First-principles data

r2SCAN+D3(BJ) predicts that WMoS₂Se₂ (space group Pm) has a cell volume per atom of 19.3 Å³/atom.
In experiments on HfSiO4 (I41/amd), the volume is 10.73 Å³/atom (diffraction). MACE-MPA-0+D3(BJ) (machine-learned potential) gives HfSiO4 (space group F-43m) a cell volume per atom of 23.3 Å³/atom.
DFT-PBE predicts that HgTeWO₆ (space group P4̄2₁m) has a cell volume per atom of 15.2 Å³/atom.
PBE+D3(BJ) predicts that In₂Al₂AsSb₃ (space group Amm2) has a cell volume per atom of 30.4 Å³/atom.
DFT-r2SCAN predicts that CaZnO₂ (space group R3̄m) has a cell volume per atom of 11.6 Å³/atom.
PBE+D3(BJ) gives AsSbSeTe₂ (space group R3m) a cell volume per atom of 27.5 Å³/atom.
DFT-PBE predicts that Sc₂BC₂ (space group I4/mmm) has a cell volume per atom of 11.8 Å³/atom.
r2SCAN+D3(BJ) predicts that Sn₃ZnO₄ (space group Pmm2) has a cell volume per atom of 17.0 Å³/atom.
DFT-PBE gives ordered Ga₀.₅Al₀.₅Sb (space group Cm) a cell volume per atom of 23.8 Å³/atom.
As measured, SiC (F-43m) has a volume of 10.35 Å³/atom (diffraction). MS2 predicts that 3C-SiC has a cell volume per atom of 10.4 Å³/atom.
PET-OMAD-S (machine-learned potential) gives AgCuCd (space group Imma) a cell volume per atom of 16.3 Å³/atom.
PBE+D3(BJ) gives Ga3P3H2 (space group R3m) a cell volume per atom of 17.2 Å³/atom.